Calculated properties

Sc5Pt4Li [P4/mmm], -1.6% (001) biaxial strain / PBEsol / V/N 18 A^3/atom
Hf2C3 [Cmcm], on the lattice of Hf2B3 / r2SCAN / average nearest-neighbor distance 1.889 Å / mean distance between the C site and its first-shell neighbors 2.031 Å
TaTi2SiC4 [P3m1] / r2SCAN+rVV10 / near-Fermi-level density of states (DOS, window half-width ≈ 0.2 eV) 0.268 states/eV per atom
Bi2Si2O7 [C2/m], +0.5% (001) biaxial strain / LDA / hole effective mass (harmonic mean over directions) 0.860 m_e
Nb2O5 [P-1] / LDA / effective mass of electrons 1.02 m_e [experiment: Nb2O5 (phase not stated): electron mass 3 m_e (density-of-states)]
Y3GaO6 [Cmc2_1], at a pressure of 10 GPa / DD-RSH-CAM / calculated band gap 6.9 eV [experiment: Y3GaO6 (Cmc21) at ambient pressure: band gap 5.49 eV (powder, UV-visible absorption)]
PbRhO3 [P6_3/mmc], lattice fixed to that of BaRhO3 / TPSS / 589 nm reflectivity 23.26 % / optical constant n at 589 nm 2.619 / k (589 nm) 0.745 / optical constant n at 193 nm 1.330
CuSnNS [R-3m] / PET-OMat-S (machine-learned potential) / elastic modulus C11 136.4 GPa / elastic modulus C12 108.7 GPa / elastic modulus C13 37.25 GPa / elastic modulus C33 134.6 GPa / elastic modulus C44 0.12 GPa